DFT results

We ran PBEsol on NaLi2AcP2 (space group P-3m1) and found that its C13 is 26.09 GPa, its C33 is 95.49 GPa, its C44 is 46.61 GPa, its median optical transition energy is 3.495 eV, its Hill-averaged Poisson ratio is 0.184 and its longitudinal sound velocity vl (polycrystalline) is 4.895 km s⁻¹.
We ran optB88-vdW on MgZnHg2Te4 (space group I-42m) and found that its C13 is 37.54 GPa, its C33 is 51.50 GPa, its C44 is 17.30 GPa, its Hill-averaged Poisson ratio is 0.366, its longitudinal sound velocity vl (polycrystalline) is 3.153 km s⁻¹ and its transverse elastic wave velocity in the polycrystal is 1.451 km s⁻¹.
When Na2GeMoN4 (space group I-4) is calculated with PBEsol, the C13 is 61.63 GPa, the C33 is 96.51 GPa, the C44 is 52.03 GPa, the Hill-averaged Poisson ratio is 0.278, the longitudinal sound velocity vl (polycrystalline) is 5.715 km s⁻¹ and the transverse elastic wave velocity in the polycrystal is 3.171 km s⁻¹.
We ran PBEsol on Cs2MgSnS4 (space group I-42m) and found that its C13 is 7.20 GPa, its C33 is 92.95 GPa, its C44 is 9.52 GPa, its Hill-averaged Poisson ratio is 0.276, its longitudinal sound velocity vl (polycrystalline) is 3.247 km s⁻¹ and its transverse elastic wave velocity in the polycrystal is 1.805 km s⁻¹.
When GaSiO3 (space group P-31m) is calculated with PBEsol, the C13 is 69.87 GPa, the C33 is 210.4 GPa, the C44 is 41.65 GPa, the Hill-averaged Poisson ratio is 0.286, the longitudinal sound velocity vl (polycrystalline) is 7.685 km s⁻¹ and the transverse elastic wave velocity in the polycrystal is 4.205 km s⁻¹.
We ran r2SCAN on Cd2Be2SeTe3 (space group P3m1) and found that its C13 is 30.25 GPa, its C33 is 117.1 GPa, its C44 is 18.57 GPa, its Hill-averaged Poisson ratio is 0.330, its longitudinal sound velocity vl (polycrystalline) is 3.677 km s⁻¹ and its transverse elastic wave velocity in the polycrystal is 1.853 km s⁻¹.
We ran r2SCAN on CuAlS2 (space group P42/m) and found that its C13 is 4.47 GPa, its C33 is 72.03 GPa, its C44 is 4.14 GPa, its Hill-averaged Poisson ratio is 0.256, its longitudinal sound velocity vl (polycrystalline) is 3.002 km s⁻¹ and its transverse elastic wave velocity in the polycrystal is 1.720 km s⁻¹.
When MnGe (space group P6/mmm) is calculated with PBEsol, the C13 is 72.05 GPa, the C33 is 294.0 GPa, the C44 is 87.78 GPa, the maximum site-projected spin moment is 1.908 Bohr magnetons, the Hill-averaged Poisson ratio is 0.233 and the longitudinal sound velocity vl (polycrystalline) is 5.985 km s⁻¹. Experimentally, MnGe (P213) has an ordered moment of 1.81 μB (for Mn, in a model of a helix of constant moment, at 1.8 K, by neutron diffraction, on a powder).
We ran HSE06 on NbNi2 (space group I4/mmm) and found that its C13 is 139.6 GPa, its C33 is 409.1 GPa, its C44 is 75.66 GPa and its Hill-averaged Poisson ratio is 0.330.
We ran PBEsol on RbAlBiH (space group P3m1) and found that its C13 is 11.53 GPa, its C33 is 27.13 GPa, its C44 is 13.71 GPa, its Hill-averaged Poisson ratio is 0.242, its longitudinal sound velocity vl (polycrystalline) is 3.011 km s⁻¹ and its transverse elastic wave velocity in the polycrystal is 1.757 km s⁻¹.
When NaSrSbCl6 (space group P312) is calculated with PBEsol, the C13 is 11.74 GPa, the C33 is 18.71 GPa, the C44 is 6.48 GPa, the Hill-averaged Poisson ratio is 0.333, the longitudinal sound velocity vl (polycrystalline) is 3.054 km s⁻¹ and the transverse elastic wave velocity in the polycrystal is 1.528 km s⁻¹.
We ran HSE06 on MgLa2 (space group I4/mmm) and found that its C13 is 21.39 GPa, its C33 is 27.65 GPa, its C44 is 26.73 GPa, its Hill-averaged Poisson ratio is 0.235, its longitudinal sound velocity vl (polycrystalline) is 3.187 km s⁻¹ and its transverse elastic wave velocity in the polycrystal is 1.876 km s⁻¹.
We ran PBEsol on Cu2MnCl4 (space group I-4) and found that its C13 is 31.22 GPa, its C33 is 35.90 GPa, its C44 is 7.52 GPa, its Hill-averaged Poisson ratio is 0.429, its longitudinal sound velocity vl (polycrystalline) is 3.238 km s⁻¹ and its transverse elastic wave velocity in the polycrystal is 1.143 km s⁻¹.
We ran PBEsol on Ca3SO6 (space group R-3) (on the lattice of Ca3SeO6) and found that its C13 is 39.44 GPa, its C33 is 203.6 GPa, its C44 is 41.29 GPa, its Hill-averaged Poisson ratio is 0.265, its longitudinal sound velocity vl (polycrystalline) is 6.604 km s⁻¹ and its transverse elastic wave velocity in the polycrystal is 3.736 km s⁻¹.
We ran r2SCAN on Pb5CdSe3S3 (space group P4/mmm) and found that its C13 is 16.76 GPa, its C33 is 119.2 GPa, its C44 is 14.58 GPa, its Hill-averaged Poisson ratio is 0.281, its longitudinal sound velocity vl (polycrystalline) is 3.421 km s⁻¹ and its transverse elastic wave velocity in the polycrystal is 1.887 km s⁻¹.
When Ca2NiO3Br (space group P4/nmm) is calculated with rVV10, the C13 is 30.38 GPa, the C33 is 53.11 GPa, the C44 is 24.23 GPa, the maximum site-projected spin moment is 0.688 Bohr magnetons and the Hill-averaged Poisson ratio is 0.258.
When MgPbSSe (space group R3m) is calculated with PBEsol, the C13 is 46.39 GPa, the C33 is 104.0 GPa, the C44 is 41.68 GPa, the Hill-averaged Poisson ratio is 0.280, the longitudinal sound velocity vl (polycrystalline) is 4.143 km s⁻¹ and the transverse elastic wave velocity in the polycrystal is 2.292 km s⁻¹.
When IrTeBr (space group P3m1) is calculated with vdW-DF2, the C13 is 14.88 GPa, the C33 is 24.78 GPa, the C44 is 7.35 GPa and the Hill-averaged Poisson ratio is 0.281.
When ReWS3Se (space group P3m1) is calculated with rVV10, the C13 is 16.48 GPa, the C33 is 60.28 GPa, the C44 is 15.38 GPa, the maximum site-projected spin moment is 0.398 Bohr magnetons and the Hill-averaged Poisson ratio is 0.291.
When TlSbF6 (space group R-3) is calculated with r2SCAN, the C13 is 9.62 GPa, the C33 is 40.84 GPa, the C44 is 5.07 GPa, the Hill-averaged Poisson ratio is 0.305, the longitudinal sound velocity vl (polycrystalline) is 2.461 km s⁻¹ and the transverse elastic wave velocity in the polycrystal is 1.303 km s⁻¹.
We ran HSE06 on LiPtPd2 (space group P4/mmm) and found that its C13 is 141.5 GPa, its C33 is 197.1 GPa, its C44 is 84.97 GPa, its Hill-averaged Poisson ratio is 0.348, its longitudinal sound velocity vl (polycrystalline) is 4.173 km s⁻¹ and its transverse elastic wave velocity in the polycrystal is 2.015 km s⁻¹.
When MoFe2Ni5 (space group I4/mmm) is calculated with PBEsol (remark: doubtful), the C13 is 182.3 GPa, the C33 is 340.1 GPa, the C44 is 146.7 GPa, the maximum site-projected spin moment is 2.246 Bohr magnetons, the Hill-averaged Poisson ratio is 0.306 and the longitudinal sound velocity vl (polycrystalline) is 6.257 km s⁻¹.
When 1T-TiSe2 is calculated with r2SCAN+D3(BJ), the C13 is 14.13 GPa, the C33 is 40.64 GPa, the C44 is 15.27 GPa and the Hill-averaged Poisson ratio is 0.218. As measured, it has a C33 of 39 GPa (trigonal, single crystal, inelastic neutron scattering) and a C44 of 14.3 GPa (trigonal, single crystal, inelastic neutron scattering).
We ran HSEsol+SOC on ZrCdAl2 (space group P4/mmm) and found that its C13 is 57.71 GPa, its C33 is 202.2 GPa, its C44 is 72.44 GPa, its Hill-averaged Poisson ratio is 0.220, its longitudinal sound velocity vl (polycrystalline) is 5.926 km s⁻¹ and its transverse elastic wave velocity in the polycrystal is 3.552 km s⁻¹.